First-principles data

Q: What does r²SCAN+rVV10 give for trigonal CuGeI$_2$ [P$\bar{3}$m1]?
A: The net moment is 0.00 μB per atom.

Task: estimate the PBEsol result for hexagonal ZrCuSi [P6$_3$/mmc] (wavelength: 633, thickness: 10).
Answer: yellowness b* 4, chroma C* 5, share of sunlight that a flat surface absorbs 48 %, transmittance of daylight through a film 10 nm thick 29 %, width of the hyperbolic range of photon energy 0.00 eV and contrast of the reflectance between polarisations at 633 nm 5 points

Task: estimate the vdW-DF3-opt2 result for monoclinic LiW$_2$N$_4$H$_3$ [Pm].
Answer: volume 8.1 Å³ per atom

Q: What does PBEsol give for hexagonal Zr$_2$PN [P6$_3$/mmc]?
A: The net moment is 0.00 μB per atom.

Q: What does a calculation of effective masses (r²SCAN on HSE06's structure, without spin-orbit coupling) give for monoclinic octalithium stannate [Cm]?
A: The hole mass in the lightest direction is 2.22 mₑ, the hole mass in the heaviest direction is 12.31 mₑ, the holes' distance to the next band at their edge is 0.13 eV, the electrons' least distance to the next band, among the states near their edge is 3.63 eV and the holes' least distance to the next band, among the states near their edge is 0.00 eV.

Task: estimate the PBEsol, harmonic result for orthorhombic RbSm$_2$CuS$_4$ [Cmcm].
Answer: mean force constant of Rb by PBEsol 39 N/m

Q: What does r2SCAN give for tetragonal barium squarate [I$\bar{4}$m2]?
A: The calculated least direct gap is 2.94 eV.

Task: estimate the r²SCAN+rVV10, harmonic result for monoclinic Rh$_3$Te$_4$ [C2/m] (element: Te).
Answer: root-mean-square displacement of Te along one axis at 298 K by r2SCAN with dispersion forces 0.078 Å

Q: What does HSE06 give for Na2Cu2ZrS4 [C2/m]?
A: The calculated band gap is 0.68 eV.

Q: What does HSE06 give for cubic Ba$_2$TiSnO$_6$ [Fm$\bar{3}$m]?
A: The calculated least direct gap is 4.54 eV.

Q: What does r²SCAN+rVV10 give for tetragonal Cd$_5$Te$_4$Cl$_2$ [P4$_2$/nmc]?
A: The hole mass in the heaviest direction is 11.72 mₑ, the holes' distance to the next band at their edge is 0.00 eV, the electrons' least distance to the next band, among the states near their edge is 0.26 eV, the holes' least distance to the next band, among the states near their edge is 0.00 eV, the distance from the electrons' edge to the other spin's is 0.00 eV and the distance from the holes' edge to the other spin's is 0.00 eV.

Task: estimate the a calculation of effective masses (r²SCAN on HSE06's structure, without spin-orbit coupling) result for rhombohedral InSiS [R$\bar{3}$m].
Answer: mean hole mass 0.67 mₑ, density-of-states mass of the electrons 0.23 mₑ, electron mass in the lightest direction 0.24 mₑ, electron mass in the heaviest direction 0.25 mₑ, electrons' distance to the next band at their edge 1.17 eV and density-of-states mass of the holes 2.25 mₑ

Q: What does r2SCAN give for Ba2AlTaO6 [Fm-3m]?
A: The energy of formation is -3.30 eV per atom.

Q: What does r2SCAN give for rhombohedral KSbSe$_2$ [R$\bar{3}$m]?
A: The electronic permittivity is 9.29, the lowest optical vibration at Γ is 40 cm⁻¹ and the highest vibration at Γ, with the longitudinal shift is 201 cm⁻¹.

Q: What does r2SCAN give for Sc2NiZn [Fm-3m]?
A: The density is 5.24 g/cm³, the energy above competing phases is 28 meV/atom, the cohesive energy is 3.96 eV/atom and the states at Fermi level is 0.59 per eV per atom.

Task: estimate the HSE06 result for cubic strontium sulfide [Pm$\bar{3}$m].
Answer: volume 24.2 Å³ per atom
In the lab, SrS (Fm-3m) shows a volume of 27.26 Å³/atom (diffraction).